Calculated properties

With HSEsol, we obtain for rock-salt LiCl (Fm-3m) an enthalpy of formation of -1.98 eV/atom. Measurements on it find a formation enthalpy of -408.4 kJ/mol (cubic, 298 K).
Calculations on half-Heusler ZrCoSb (F-43m) with PBE+D3 yield an enthalpy of formation of -0.81 eV/atom.
With BLYP, we obtain for Ag8SnSe6 (Pmn21) (remark: it relaxed far from the starting structure) an enthalpy of formation of -0.18 eV/atom. Measurements on it find a formation enthalpy of -320.4 kJ/mol (EMF with Ag4RbI5 solid electrolyte).
Calculations on Pb3BiV3O12 (Cc) with revTPSS yield an enthalpy of formation of -1.89 eV/atom.
Calculations on B2 IrSc with r²SCAN0 yield an enthalpy of formation of -1.32 eV/atom. Measurements on it find a formation enthalpy of -179.4 kJ/mol (powder, direct synthesis calorimetry).
With revPBE+D3, we obtain for cubic GdIn3 (#221) an enthalpy of formation of -0.50 eV/atom.
Calculations on theta-copper dialuminide (#140) with r²SCAN+D3 yield an enthalpy of formation of -0.15 eV/atom. As measured, it has a formation enthalpy of -40.2 kJ/mol (θ).
Calculations on CeSn3 (Pm-3m) with revPBE yield an enthalpy of formation of -0.52 eV/atom. Measurements on it find a formation enthalpy of -234 kJ/mol (give or take 0.021, by direct calorimetry).